Computed values

InPS₂Te₂ [C2], (001) plane strained biaxially by -1% by GW (G₀W₀@PBE) → computed minimum direct band gap 0.933 eV
MnSe [I4̄m2], using the MnS cell parameters by GGA-PBE → maximum local spin moment 3.714 Bohr magnetons
Y₃NbO₇ [Cmmm], pressurized to 10 GPa by HSE06@PBE → computed minimum direct band gap 4.778 eV
MgZn₂O₃ [Cmc2₁], Cmc21 ordered phase, 44% dissimilar pairs by PBE0@PBE → computed band-gap energy 3.92 eV; vs experiment: MgZn2O3 (alloy, P63mc): band gap 3.99 eV (film, optical transmission)
YSc₄GaN₆ [P4mm] by GGA-PBEsol (remark: doubtful: the gap is so narrow that the bands may be crossed or inverted) → computed minimum direct band gap 0.027 eV
ordered Sn₀.₂₅Si₀.₇₅C [P4̄3m], uniaxial strain ∥ [111]: +1% by PET-MAD-S 1.6 (machine-learned potential) → frequency of the lowest Γ-point optical mode (negative values denote imaginary frequencies) 231.6 cm-1
Ca₂TiTaO₆ [P4/mmm] by GGA-PBEsol → atomic volume 12.1 Å^3/atom
Cu₃BiPAs₂ [P6̄m2] by r²SCAN → atomic volume 24.5 Å^3/atom
Ni4CuSn5 [P4/m] by TPSS → atomic volume 16.5 Å^3/atom
La₂YTaO₇ [Cmmm] by MACE-MPA-0 (machine-learned potential) → formation energy from the elements -3.49 eV per atom
RbLiBi₂O₆ [R32] by SevenNet-0+D3(BJ) (machine-learned potential) → atomic volume 14.3 Å^3/atom
IrCu₃Al₈ [C222], (001) plane strained biaxially by +1% by PW91 → DOS near EF (about ±0.4 eV) 0.388 states/eV per atom
Tl₂CrMnCl₆ [P4/mmm], uniaxial strain ∥ [100]: -3% by PET-OMat-S (machine-learned potential) → strain energy per atom 3.342 meV atom⁻¹, σ_uniaxial (tensile > 0) -1.473 GPa
WSnSe4 [P3m1], on the lattice of WSnS4 by r2SCAN+rVV10 → computed band-gap energy 0.00 eV
BiSb₃Se₄Te₂ [Pm], (001) plane strained biaxially by -3% by PBE+D3(BJ) (remark: doubtful: the gap is so narrow that the bands may be inverted) → conduction-band effective mass 0.17 mₑ
Si [Pm3̄m], +2% biaxial strain in (111), no Poisson relaxation by GFN1-xTB (tight binding) → DOS near EF (about ±0.2 eV) 0.655 states/eV per atom, ⟨vF⟩ 7.899 10⁵ m/s, strain energy per atom 12.20 meV atom⁻¹, average in-plane stress (σxx + σyy)/2 (tensile > 0) 5.231 GPa
SrCaHf₂O₆ [P4/mmm] by GGA-PBEsol → frequency of the lowest Γ-point optical mode (negative values denote imaginary frequencies) -146.3 cm-1
AgCuAl₂ [Pmmm] by GGA-PBEsol → crystal density 6.391 g/cc, ⟨dNN⟩ 2.631 angstrom, cell length a 2.771 angstrom, unit cell dimension b 3.168 angstrom, lattice constant c 6.671 angstrom, average of the 11 shortest interatomic distances from the Al site 2.732 angstrom
TiNbAlC [P3̄m1], (0001) plane strained biaxially by +1.5% by PW91 → DOS near EF (about ±0.2 eV) 0.332 states/eV per atom
V₂TaNbO₈ [Pm], magnetic ordering: ferromagnetic by LDA → atomic volume 10.6 Å^3/atom
ordered Na₂Se₀.₂₅S₀.₇₅ [Pm3̄m] by AM05 → conduction-band effective mass 0.28 mₑ
Hf₅CN₄ [R3̄m], (0001) plane strained biaxially by +3% by GGA-PBE → DOS near EF (about ±0.2 eV) 0.291 states/eV per atom
Ga₂AlAs₃ [Imm2] by PET-OMAD-S (machine-learned potential) → atomic volume 22.8 Å^3/atom
ordered Hf₀.₂₅Zr₀.₇₅N [P3̄m1], pressurized to 4 GPa by GGA-PBEsol → change in cell volume -1.431 %